RuAl (ruthenium monoaluminide) [Pm-3m], randomly distributed O interstitials, N_defects/N_sites = 6.1/100
functional: r2SCAN on PBEsol geometries
density of states at the Fermi level: 0.58 states/(eV atom)

amorphous phase of In-Ga-Zn-O with 1:1:4 cation stoichiometry, O atom (bonded to 4 Zn; 3.55 Å from the defect) at an O vacancy holding two H (charge +2; as one H on metal and a hydroxyl; the missing O was bonded to 4 Zn; nearest metals Zn at 2.0 Å, Zn at 2.3 Å, Zn at 2.3 Å, Zn at 2.3 Å and Zn at 3.5 Å)
functional: HSE06 on r2SCAN geometries
remark: such values missed their lab check; a learned potential made the glass
quadrupole coupling C_Q of ¹⁷O: 0.78 MHz

LaI (lanthanum monoiodide) [P63/mmc]
functional: DFT-r2SCAN
remark: the structure isn't fully relaxed; without dispersion, so weakly bound layers or chains may lie too far apart
lattice constant a: 3.977 Å
lattice constant c: 9.793 Å
experiment: a = 3.929, c = 9.712 Å (diffraction)

reaction SiH2(SiH3)-SiH3 + F⁻ (Si-Si cleavage, aqueous, Si cluster model), 1 M etchant, 3 more waters treated explicitly, associative channel
functional: ωB97M-V/SMD//B3LYP-D4
remark: this method missed its lab check; rough, as its top isn't a saddle
Gibbs energy barrier at 25 °C (largest rise from the reactants or any minimum reached first): 98.0 kJ/mol
log10 of the Eyring rate per bond in s⁻¹ (25 °C, 1 mol/L of etchant): -4.4
log10 of the second-order Eyring rate constant per bond in L mol⁻¹ s⁻¹ (25 °C, dilute limit): -4.4

ZrCl4/monoclinic HfO2(-111) adsorption system, bare surface, adsorbed without dissociation, 0.76/nm²
functional: RPA@PBEsol//r2SCAN+rVV10
remark: not checked against measurements; partly dissociated, with a bond stretched by over 18%
adsorption energy (negative if bound): -3.28 eV

amorphous phase of In-Ga-Zn-O with 2:1:3 cation stoichiometry, O atom (bonded to 1 Ga and 3 Zn; 2.81 Å from the defect) at an O vacancy (charge +2; the missing O was bonded to 1 In, 1 Ga and 2 Zn; nearest metals Zn at 1.8 Å, In at 2.1 Å, Zn at 2.5 Å, Ga at 2.7 Å and Zn at 3.1 Å)
functional: DFT-r2SCAN
remark: not checked against measurements; a learned potential made the glass; includes a lasting rearrangement of the glass; without the cell's charged background, about 0.2 eV higher per unit of positive charge; with the core hole its sign may differ
initial-state O 1s binding-energy shift (relative to its element's mean in the defect-free film): -0.28 eV
initial-state O 1s binding-energy shift (relative to the same atom without the defect): -0.45 eV

gas-phase reaction TiF(NMe2)3 → TiF(NMe2)2 + NMe2
functional: a collision-limit estimate on ωB97M(2)//PBE0-D3(BJ)
remark: not checked against measurements
log10 of an upper bound on the high-pressure rate constant in s⁻¹ (200 °C): -16.7
log10 of an upper bound on the high-pressure rate constant in s⁻¹ (300 °C): -10.3
log10 of an upper bound on the high-pressure rate constant in s⁻¹ (400 °C): -5.8

amorphous TiO2 with 4.1 OH per nm², reaction O-H* + HfCp(OMe)3 → O-Hf(C5H5)(OMe)2* + MeOH (HfCp(OMe)3 = (cyclopentadienyl)trimethoxohafnium), 1.46 nm² cell
functional: ωB97M-V//r2SCAN+rVV10
remark: r2SCAN+rVV10 missed its lab check on barriers; one patch of a glass that a learned potential made
activation barrier (from the adsorbed state): 0.45 eV
transition-state energy (relative to the separated reactants): -1.95 eV

bulk GaAs (F-43m) in which 1.56% of the gallium sites are occupied by carbon (impurity density 3.4×10²⁰ cm⁻³), neutral dopants arranged periodically, fixed undoped r2SCAN cell, without spin-orbit interaction
functional: TASK on r2SCAN geometries
remark: not checked against measurements; one dopant per cell can't show mixed charge states
number of free carriers per dopant in the host's bands: 0.00

the gas-phase dissociation SiCl2I2 → SiCl2I + I
functional: ωB97M-V//ωB97X-D3(BJ)
remark: not checked against measurements
bond dissociation energy at 0 K: 2.97 eV

single Cu adatom on a single pseudomorphic layer of Rh on Ru(0001)
functional: r2SCAN+rVV10
remark: the added element's arrangement is assumed
distance to the nearest Rh atom (at the easiest hop's saddle): 2.41 Å
height above the clean surface's outermost atom (at the easiest hop's saddle): 1.94 Å
Bader charge (at the easiest hop's saddle): 0.16 e
magnitude of its Hirshfeld spin moment (at the easiest hop's saddle): 0.00 μB

amorphous Si2N2O surface model with NH2, OH and NH groups at respective areal densities of 1.7, 3.4 and 3.4 nm⁻², MoOCl4 adsorbed, A = 1.18 nm², P = 10 Pa
functional: transition-state theory on r2SCAN+rVV10
remark: not checked against measurements; one patch of a glass that a learned potential made; the slab has a lower form
log10 of the equilibrium fractional coverage by the intact molecule, ignoring reactions (250 °C): -3.1

the aqueous equilibrium [MoO2(H2O)4]²⁺ ⇌ [MoO2(OH)(H2O)3]⁺ + H⁺
functional: ωB97M-V/SMD//B3LYP-D4 with 12 explicit outer waters plus a DLPNO-CCSD(T) correction found without them
remark: the same calculation in ωB97M-V/SMD missed its lab check; the method's mean absolute error on like measurements is 1.9 log units
pKa at 25 °C: -1.8

gas-phase dissociative electron attachment e⁻ + MgEt(NH2) → Mg(NH2)⁻ + C2H5
functional: r2SCAN-D4//ωB97X-D3(BJ)
remark: not checked against measurements
thermochemical threshold energy at 0 K: 1.18 eV

gas-phase reaction GeH3(OEt) → GeH3(OH) + C2H4
functional: ωB97M(2)//PBE0-D3(BJ)
remark: not checked against measurements
activation enthalpy at 298 K (one step): 263.6 kJ/mol

diamond cubic Si [Fd-3m], B on Si's site next to interstitial Co, charge 0, spin 1, about C3v symmetry, nucleus: Si with 4 Si at 2.35 to 2.37 Å, 4.4 Å from the atom with the most spin, mean of 6 alike
functional: DD-PBE0 on HSE06 geometries
net spin on the atom (in its Voronoi cell): 0.008 electrons